At the PBEsol level, 2H-BaMnO3 [P63/mmc] (remark: not the ground state) shows a magnetic moment of 0.60 μB/atom.
According to PBEsol, Fe2Si [P63/mmc] (at 1.5 GPa) has a magnetic moment of 1.04 μB/atom.
At the optB88-vdW level, matlockite-type BaFI [P4/nmm] shows a volume of 29.2 Å³/atom. Measurements on it find a volume of 28.74 Å³/atom (diffraction).
According to PBE, Si2GeSb4 [P21/m] has a density of states within about 0.4 eV of the Fermi level of 0.351 states/eV per atom.
At the PBE level, monoclinic Ni4GeSi3 [Pm] shows a volume of 12.6 Å³/atom.
At the HSE06@PBE level, trigonal Mg2SiO4 [P-3m1] (P-3m1 before relaxation) shows a computed band gap of 6.71 eV. In experiments on Mg2SiO4 (forsterite, Pnma), the optical gap is 7.5 eV (single crystal, onset of absorption, possibly excitonic, band gap may be higher, optical transmission).
At the PBEsol level, orthorhombic RuIr2NbO8 [Cmm2] shows a formation energy of -1.42 eV/atom.
At the LDA level, In3GaP4 [P3m1] (+1% uniaxial strain along [1-100]) shows a computed smallest direct gap of 0.237 eV. In experiments on In0.75Ga0.25P (P63mc), the band gap is 1.6 eV (nanostructure, 10 K, photoluminescence assigned to band-to-band emission).
At the PBE level, TaNb2VO10 [P-4] (-2.4% biaxial strain in the (001) plane) (remark: doubtful) shows an electron effective mass of 1.16 m_e.
According to PBEsol, beta-TiPt (pressurized to 6 GPa) (remark: without LO-TO splitting) has a highest zone-center phonon of 168 cm-1.
According to BLYP, cubic Pt3Ag [Pm-3m] has a volume of 17.1 Å³/atom. Measurements on it find a volume of 14.83 Å³/atom (diffraction).
At the PBEsol level, trigonal LuF3 [P-3c1] (+3.6% strain along the [0001] axis, no transverse cell relaxation) shows a mean distance to the nearest neighbour of 2.228 Å, a shortest distance from Lu to its first shell of neighbours of 2.191 Å and a longest distance from Lu to its first shell of neighbours of 2.392 Å.